DFT results

formula & space group & system & functional & remark & result & experimental value \\
\hline
La4N2S3 & C2/c & +3% [010] uniaxial strain & r²SCAN & - & lowest zone-centre optic mode frequency (negative when imaginary) 71.95 cm-1; average high-frequency dielectric constant 6.295; n_avg (long-wavelength limit, mean over directions) 2.509 & - \\
ZnAuZr2 & P4/mmm & - & HSE12s & - & density of electronic states g(E) within roughly 0.2 eV on either side of the Fermi level 0.815 states/eV per atom; mean Fermi speed 3.920 10⁵ m/s & - \\
Mo3TaN4 & P-3m1 & - & HSE & - & density of electronic states g(E) within roughly 0.2 eV on either side of the Fermi level 0.273 states/eV per atom; Hill-averaged shear modulus GH 247.9 GPa; E_Hill 613.1 GPa; stiffness matrix element C11 677.2 GPa; stiffness matrix element C12 235.9 GPa; stiffness matrix element C13 211.9 GPa & - \\
ordered Cs0.5Rb0.5MgAs & P4mm & - & GGA-PBEsol & - & mean atomic volume 29.2 Å³/atom & - \\
Ga2Al3N5 & Imm2 & - & mBJ & - & direction-averaged hole mass mh (harmonic mean) 0.975 m₀ & - \\
bismuth(III) telluride & R3m & - & HSE06+D3(BJ) & - & theoretical lowest direct bandgap 0.703 eV & Bi2Te3 (R-3m): smallest direct gap 0.18 eV \\
AgK4RbO2Te & P4/mmm & - & GGA-PBEsol & doubtful & direction-averaged hole mass mh (harmonic mean) 1.945 m₀ & - \\
MgRb2SiSe4 & I-42m & - & DD-RSH-CAM & - & theoretical Eg 4.59 eV & - \\
CdAg2GeSe2S2 & P1 & - & r²SCAN & - & mean atomic volume 24.6 Å³/atom & - \\
KSbS2 & C2/c & -1.5% [010] uniaxial strain & GGA-PBEsol & - & lowest zone-centre optic mode frequency (negative when imaginary) 54.38 cm-1; κl,avg (300 K) 1.370 W/(m·K); mean κ_lat of the monoisotopic crystal at T = 300 K 1.374 W/(m·K) & unstrained KSbS2 (C2/c): thermal conductivity 1.58 W/(m K) (300 K) \\
BaSrFe2O6 & Fm-3m & - & PET-OMat-S (machine-learned potential) & - & bulk modulus B 120 GPa & - \\
Al2Pt3La & P6/mmm & - & HSE & - & mean atomic volume 18.1 Å³/atom & - \\
Fe4Ir & I4/m & - & r²SCAN & - & mean atomic volume 12.5 Å³/atom & - \\
ordered Cs0.5K1.5AgSb & Pm & - & PET-OMat-S+D3(BJ) (machine-learned potential) & - & polycrystalline transverse sound velocity 1.323 km s⁻¹; Debye temperature from elastic constants 134.6 K & - \\
Au4Zn3Ca & P4/mmm & - & BEEF-vdW & - & density of electronic states g(E) within roughly 0.2 eV on either side of the Fermi level 0.323 states/eV per atom & - \\
HfPd2 & P6/mmm & - & HISS & without LO-TO splitting & maximum zone-center phonon frequency (no LO-TO splitting) 224 cm-1 & - \\
BaCrO3 & Pm-3m & on the lattice of BaMoO3 & r²SCAN & - & average nearest-neighbour interatomic distance 2.187 Å; mean Cr-site bond distance (CN = 6) 2.019 Å & - \\
HfPt2Zn & P4/mmm & - & PET-MAD-S 1.6 (machine-learned potential) & - & mean atomic volume 16.0 Å³/atom & - \\
Mg2CdPt3Zn2 & Immm & - & GGA-PBEsol & - & theoretical Eg 0.00 eV & - \\
YBaNO & P4/mmm & - & SevenNet-0 (machine-learned potential) & - & lowest zone-centre optic mode frequency (negative when imaginary) -286.3 cm-1 & - \\
ordered PbGeSe0.5S0.5Te & Pm & - & DD-RSH-CAM+SOC & doubtful: the cells may differ in a second way, such as a distortion that only some of them made, so their differences needn't come from the stated change & theoretical lowest direct bandgap 0.969 eV & - \\
Nb2Pt & I4/mcm & -0.8% biaxial strain in the (001) plane & WC & - & density of electronic states g(E) within roughly 0.2 eV on either side of the Fermi level 0.972 states/eV per atom & - \\
ordered Mg0.25Cd0.25Zn0.5O & I-4m2 & - & LDA & - & direction-averaged hole mass mh (harmonic mean) 0.650 m₀; Hill-averaged shear modulus GH 83.01 GPa; E_Hill 217.2 GPa; stiffness matrix element C11 297.5 GPa; stiffness matrix element C12 124.7 GPa & - \\
PdPtScY & F-43m & - & MACE-MPA-0 (machine-learned potential) & - & mean atomic volume 19.8 Å³/atom & - \\
FeNbV2 & P4/mmm & - & r²SCAN & doubtful & density of electronic states g(E) within roughly 0.2 eV on either side of the Fermi level 0.745 states/eV per atom; mean Fermi speed 3.886 10⁵ m/s; spin polarization near the Fermi level -22.43 %; maximum spin magnetic moment on a single atom 2.477 Bohr magnetons & - \\
BaScGa & P4/nmm & - & r²SCAN & - & theoretical Eg 0.00 eV & - \\
Mo2Nb & Fd-3m & - & SevenNet-0 (machine-learned potential) & - & mean atomic volume 17.4 Å³/atom & - \\
Ti2ZrS2Se4 & C2 & - & r2SCAN+rVV10 & without LO-TO splitting & maximum zone-center phonon frequency (no LO-TO splitting) 332 cm-1 & - \\
vanadium tetraphosphide & C2/c & (100) biaxial strain, ε = -2.4% & r²SCAN & - & d_max from P to its first coordination shell 2.392 Å; out-of-plane strain normal to (100) 1.165 % & - \\
AlY2Cu3O6 & C2/m & - & GGA-PBEsol & - & direction-averaged hole mass mh (harmonic mean) 2.488 m₀; maximum phonon frequency at Γ (simulation cell) 700.3 cm-1 & - \\
CsAuCl6 & R-3 & - & r2SCAN+D3(BJ)-ATM & - & formation energy -0.84 eV per atom & - \\
CuBC4N4 & P-43m & -2.4% biaxial strain in the (001) plane, other dimensions held & GGA-PBEsol & - & lowest zone-centre optic mode frequency (negative when imaginary) 40.85 cm-1; average high-frequency dielectric constant 3.380; n_avg (long-wavelength limit, mean over directions) 1.839; optical anisotropy Δn (ne − no) 0.019 & - \\